Computed values

## Cd5HgS5Se (P31m), neutral cadmium monovacancy (next to 4 S), supercell of 36 atoms
r²SCAN results
remark: doubtful: the moment doesn't fit the electron count, so bands are partly filled on this k-mesh
calculated largest spacing between adjacent energy levels near the Fermi level: 1.263 eV
calculated gap between the highest occupied and lowest unoccupied levels: 0.000 eV

## NiSb2 (nickel diantimonide) (Pnnm), (100)-oriented surface, 7.8 Å thick
GGA-PBE results
surface energy per unit area: 0.99 J m⁻²

## ordered AlSe0.5S0.5 (R3m), 2D form, layer count 1
PBE+rVV10L results
E_vac − E_VBM: 6.03 eV

## Sc5GaN6 (C2/m)
vdW-DF2 results
hole eff. mass (directional harmonic avg.): 0.365 mₑ

## CaCd2P2 (P-3m1), tin incorporated on the phosphorus sublattice, 1 of 12 replaced
WC results
calculated largest spacing between adjacent energy levels near the Fermi level: 0.450 eV
calculated gap between the highest occupied and lowest unoccupied levels: 0.000 eV
experimental value: undoped CaCd2P2 (P-3m1): band gap 1.58 eV (powder, photoluminescence)

## L10 CoNi, (110)-oriented surface, 6.9 Å thick
GGA-PBEsol results
surface energy per unit area: 2.78 J m⁻²

## zinc-blende AlAs (F-43m), neutral As vacancy, 32-atom cell
GGA-PBE results
mean radial displacement of the defect's first coordination shell (positive outward): -0.222 Å
largest displacement magnitude among host-lattice atoms: 0.222 Å

## cubic cesium iodide
PET-OMAD-S (machine-learned potential) results
average volume per atom: 45.6 Å3/atom
experimental value: volume 47.62 Å³/atom (diffraction)